Simulation summary

formula, symmetry, case, functional, remark, result, measured
Ge3Pd2Sc2, "Cmcm, orthorhombic", -, PET-OMat-S (machine-learned potential), -, mean atomic volume 18.0 Å³/atom, -
ordered Ba3Mg0.5Hg0.5, "I4/mmm, tetragonal", -, DFT-PBEsol, -, elastic constant C33 18.34 GPa; elastic constant C44 10.00 GPa; ν (Hill average) 0.212; polycrystalline longitudinal sound velocity 2.308 km s⁻¹; transverse acoustic velocity v_T in polycrystalline form 1.395 km s⁻¹; θ_D^el 126.7 K, -
Ba3Bi4Cu2Mg2, "P-3m1, trigonal", +1% biaxial strain in the (0001) plane, DFT-PBEsol, -, mean atomic volume 31.5 Å³/atom, -
iron distannide (FeSn2), "Fddd, orthorhombic", spins alternating (010) planes, hybrid DFT (HSE06), -, density of states N(E) averaged over approximately E_F ± 0.4 eV 0.336 states/eV per atom; maximum local spin moment 3.029 μB; energy relative to the ferromagnetically initialized state 260.3 meV per Fe atom, "FeSn2 (tetragonal, I4/mcm): ordered moment 1.6 μB (for Fe, neutron diffraction)"
Au3Ta, "I4/mmm, tetragonal", -, DFT (r2SCAN), -, ΔH_f 0.03 eV/atom, -
AlCaCuS3, "Cmcm, orthorhombic", -, hybrid DFT (HSE06), -, theoretical minimum direct band gap 2.289 eV, -
Fe2MnNi5Pt2, "P4/mmm, tetragonal", -, DFT (r2SCAN), -, ΔH_f -0.11 eV/atom, -
α-UO3, P-3m1, -, DFT-PBEsol, -, mean atomic volume 12.6 Å³/atom, UO3 (Pm-3m): volume 17.82 Å³/atom (diffraction)
Ba2Cl2PTl, "P-6m2, hexagonal", "+4.5% biaxial strain in the (0001) plane, other dimensions held", MACE-MPA-0 (machine-learned potential), -, E_strain 23.06 meV atom⁻¹; mean in-plane stress σ_∥ (positive = tensile) 1.945 GPa, -
BaNiO2, "Cmcm, orthorhombic", +1.6% biaxial strain in the (100) plane, DFT (LDA), doubtful: the gap is so narrow that the bands may be inverted, m_h* (harmonic average over directions) 1.450 m_e, -
FeMg5Ni2O8, "P4/mmm, tetragonal", -, MACE-MPA-0 (machine-learned potential), not the ground state; without LO-TO splitting, highest phonon wavenumber at q = 0 (without LO–TO splitting) 454 1/cm, -
S9Sb2Si3, "P6_3/m, hexagonal", +1% biaxial strain in the (0001) plane, PET-MAD-S 1.6+D3(BJ) (machine-learned potential), -, mean atomic volume 26.0 Å³/atom, -
K2BaSnI6, R3, at 1 GPa, hybrid DFT (HSE06), doubtful, m_h* (harmonic average over directions) 1.591 m_e, -
Al6Cu5, "Immm, orthorhombic", -, BEEF-vdW, -, ΔH_f -0.13 eV/atom, -
KBa2O6I, R-3, -, hybrid DFT (HSE06), -, ΔH_f -1.84 eV/atom, -
WMo3SSe7, Pm, -, rev-vdW-DF2, -, mean atomic volume 20.2 Å³/atom, -
Cr3Mn4, "I4/mmm, tetragonal", -, MEAM (force field), -, VRH shear modulus G 64.99 GPa; Young's modulus (Voigt–Reuss–Hill average) 170.7 GPa; elastic constant C11 233.0 GPa; elastic constant C12 95.64 GPa; elastic constant C13 129.4 GPa; elastic constant C33 195.4 GPa, -
cementite-type CCr3, -, -, DFT (r2SCAN), -, cell length a 5.185 Å; lattice constant b 6.580 Å; unit cell dimension c 4.481 Å; ρ 7.299 g/cm3; average nearest-neighbor distance ⟨d_NN⟩ 2.026 Å, "a = 5.12, b = 6.8, c = 4.58 Å (on the paper's own axes)"
CuInSb, "I4mm, tetragonal", -, TASK, -, theoretical VBM–CBM gap 0.00 eV, -
Cs2AgBiCl6 double perovskite, Fm-3m, -2.25% biaxial strain in the (001) plane, DSH, -, theoretical minimum direct band gap 4.902 eV, -
kotulskite (PdTe), P63/mmc, -, DFT (r2SCAN), -, density of states N(E) averaged over approximately E_F ± 0.2 eV 0.504 states/eV per atom; average Fermi velocity 5.909 10⁵ m/s; VRH shear modulus G 19.61 GPa; Young's modulus (Voigt–Reuss–Hill average) 55.39 GPa; elastic constant C11 137.6 GPa; elastic constant C12 105.2 GPa, -
wurtzite-stannite CZTS, -, at 8 GPa, M08-HX, -, theoretical VBM–CBM gap 4.51 eV, -
Cs2LiMnH6, P-3m1, -, DFT (LDA), doubtful: the gap is so narrow that the bands may be crossed or inverted, theoretical VBM–CBM gap 0.03 eV, -
MgCdTe2, P-4m2, -, hybrid DFT (HSE06), -, compression modulus 38 GPa, -